With r²SCAN, we obtain for the (112) tetragonal intermetallic Nd2Ni2In surface in I41/amd (NM calculation) a WF of 3.4 eV.

With r2SCAN+rVV10, we obtain for tetragonal intermetallic MgIrAl2 in P4/mmm a magnetic moment per atom of 0.0 μB per atom.

With r²SCAN, we obtain for Zr2WSi2 in P4/mbm a G of 117 GPa and a Young's modulus of elasticity of 289 GPa.

Calculations on Sn2Nb2O7 in C2/m with HSE yield a magnetic moment per atom of 0.0 μB per atom.

With r²SCAN, we obtain for orthorhombic tantalum vanadium silicide (TaVSi) in Pnma an average volume per atom of 14 Å^3/atom.

Calculations on tetragonal barium lanthanum zinc oxide (BaLa2ZnO5) in I4/mcm with r2SCAN+U, scaled to measurement yield a Mn²⁺ emission energy (r2SCAN+U) of 1.82 eV.

With r²SCAN, we obtain for the (10-11) surface of Ba24Rh(BO3)8P7 in P-3m1 a surface formation energy of 0.7 J/m².

With the study of doping limits (r2SCAN+rVV10, against HSE06's band edges), we obtain for orthorhombic Zn4Mg2TlLiS8 in Pmn21 an upper limit of the Fermi level under n-type doping, measured down from the CBM of 0.97 eV, a p-type dopability limit above the valence band edge of 1.00 eV and a lower of the n-type and p-type doping limits of 0.97 eV.

Calculations on SnTe in Cmcm with r2SCAN+rVV10 yield an average volume per atom of 32 Å^3/atom. Measurements on SnTe (Fm-3m) find a volume of 31.45 Å³/atom (diffraction).

Calculations on ZrO2 in R-3 with r²SCAN yield a calculated band gap of 4.5 eV. Measurements on ZrO2 (phase not stated) find a band gap of 5.8 eV.

Calculations on the (010) facet of orthorhombic magnesium platinum chloride (MgPtCl4) in Cmmm with r²SCAN (remark: perhaps lowered by a distortion) yield a surface formation energy of 0.0 J/m².

Calculations on trigonal Sc6RbN3S4 in P-3m1 with r²SCAN yield a mass per unit volume of 3.87 g/cm3, a decomposition energy (negative if stable) of 125 meV/atom, a cohesive energy Ec of 5.64 eV per atom and a N(EF) of 0.31 per eV per atom.

With r2SCAN+rVV10, we obtain for tetragonal aluminum phosphide (AlP) in P42/mnm a B0 of 83 GPa. In experiments on AlP (F-43m), the bulk modulus is 95 GPa.

With r²SCAN, we obtain for cubic silicon carbide (SiC) in Pa-3 an average volume per atom of 10 Å^3/atom. Measurements on SiC (R3m) find a volume of 10.36 Å³/atom (diffraction).

Calculations on pyrochlore neodymium zirconate with r²SCAN (remark: 4f moments left out) yield a magnetic moment per atom of 0.0 μB per atom.

With r²SCAN, we obtain for tetragonal intermetallic U6Co in I4/mcm an E_form of 0.0 eV per atom.